First-principles data

Task: estimate the MACE-MPA-0+D3(BJ) (machine-learned potential) result for LuYO3 (space group C2/m).
Answer: formation energy -3.8 eV/atom

Q: What does PBEsol give for D019 Ti3In (space group P63/mmc)?
A: The formation energy is -0.2 eV/atom.

Q: What does PBE+D3(BJ) give for a freestanding sheet of ZrTe2 (space group P-3m1, No. 164) (1 ML)?
A: The formation energy is -0.7 eV/atom.

Q: What does MACE-MPA-0 (machine-learned potential) give for GaIn3Sb4 (space group P-43m, No. 215)?
A: The formation energy is -0.1 eV/atom.

Q: What does revTPSS give for TiCs2BrI5 (space group I4mm, No. 107) (remark: doubtful: it includes the strain energy of another functional's geometry)?
A: The formation energy is -1.3 eV/atom.

Task: estimate the PBE result for Fe3Re (space group P6_3/mmc, No. 194) (remark: doubtful: it includes the strain energy of another functional's geometry).
Answer: formation energy 0.0 eV/atom

Task: estimate the PBEsol result for Cr3Si-type V3As.
Answer: formation energy -0.5 eV/atom

Q: What does LDA give for a sheet of ZrSnSe4?
A: The formation energy is -0.7 eV/atom.

Task: estimate the PBE+D3(BJ) result for VPBr (space group P6_3mc, No. 186).
Answer: formation energy -0.4 eV/atom

Q: What does PBEsol give for Sn4GeS3Te2 (space group R3m)?
A: The formation energy is -0.3 eV/atom.

Q: What does PBEsol give for Fe3NiAu4 (space group P2/m) (remark: doubtful: it includes the strain energy of another functional's geometry)?
A: The formation energy is 0.2 eV/atom.

Q: What does PBE give for Sn2SiGeO8 (space group Pmmm, No. 47) (remark: doubtful: it includes the strain energy of another functional's geometry)?
A: The formation energy is -1.7 eV/atom.

Task: estimate the r2SCAN result for GeSi4 (space group C2, No. 5) (remark: doubtful: it includes the strain energy of another functional's geometry).
Answer: formation energy 0.0 eV/atom

Q: What does PET-OMAD-S (machine-learned potential) give for Be4Mg2P3N (space group Cm, No. 8)?
A: The formation energy is -0.5 eV/atom.

Task: estimate the LAK result for Al4SbAs3 (space group P-43m, No. 215).
Answer: formation energy -0.5 eV/atom

Task: estimate the PET-OMAD-S (machine-learned potential) result for ZnAgZr4 (space group Cmmm).
Answer: formation energy -0.1 eV/atom

Task: estimate the PBEsol result for MoW2SiGe5 (space group C2, No. 5) (remark: doubtful: it includes the strain energy of another functional's geometry).
Answer: formation energy -0.1 eV/atom

Task: estimate the LDA result for NiMnAs2O6 (space group R3m, No. 160).
Answer: formation energy -1.4 eV/atom

Task: estimate the MACE-MPA-0 (machine-learned potential) result for Ba3B6Ge2O16 (space group P-1, No. 2).
Answer: formation energy -2.6 eV/atom

Q: What does PET-OMAD-S+D3(BJ) (machine-learned potential) give for rhombohedral BiI3 (space group R-3)?
A: The formation energy is -0.8 eV/atom.
Experimentally, it has a formation enthalpy of -150.6 kJ/mol (298 K).

Task: estimate the MACE-MPA-0 (machine-learned potential) result for SrFe2As2 (space group I4/mmm).
Answer: formation energy -0.5 eV/atom

Task: estimate the optB88-vdW result for NbV3Se8 (space group C2/m) (remark: doubtful: it includes the strain energy of another functional's geometry).
Answer: formation energy -0.7 eV/atom

Task: estimate the TPSS result for TiZrBiNaO6 (space group Cm, No. 8) (remark: doubtful: it includes the strain energy of another functional's geometry).
Answer: formation energy -2.5 eV/atom

Task: estimate the PBEsol result for W3MoO12 (space group Im-3m, No. 229) (remark: doubtful: it includes the strain energy of another functional's geometry).
Answer: formation energy -2.2 eV/atom

Task: estimate the vdW-DF-cx result for a freestanding sheet of 2H-WTe2 (space group P6_3/mmc, No. 194) (1 ML).
Answer: formation energy 0.0 eV/atom

Q: What does MACE-MPA-0 (machine-learned potential) give for ZrHf3Se4Te4 (space group Cm, No. 8) (remark: doubtful: it includes the strain energy of another functional's geometry)?
A: The formation energy is -1.1 eV/atom.

Q: What does r2SCAN give for ZrN (space group P63/mmc) (remark: doubtful: it includes the strain energy of another functional's geometry)?
A: The formation energy is -1.9 eV/atom.
Measurements on ZrN (Fm-3m) find a formation enthalpy of -87 kcal/mol, or -1.89 eV/atom (298 K).

Q: What does vdW-DF give for MoW2Si6 (space group C222, No. 21) (remark: doubtful: it includes the strain energy of another functional's geometry)?
A: The formation energy is -0.1 eV/atom.

Task: estimate the MACE-MPA-0 (machine-learned potential) result for La3Rh3Sn2Sb (space group Amm2).
Answer: formation energy -0.9 eV/atom

Q: What does PBE give for pyrite-type PtSb2 (space group Pa-3, No. 205)?
A: The formation energy is -0.5 eV/atom.
Experimentally, PtSb2 (Pa-3) has a formation enthalpy of -161 kJ/mol (at 298 K, by direct synthesis calorimetry).

Task: estimate the MACE-MPA-0 (machine-learned potential) result for ScMgSe2I (space group I-4m2, No. 119).
Answer: formation energy -1.3 eV/atom

Task: estimate the MACE-MPA-0 (machine-learned potential) result for zircon-type ScPO4.
Answer: formation energy -3.1 eV/atom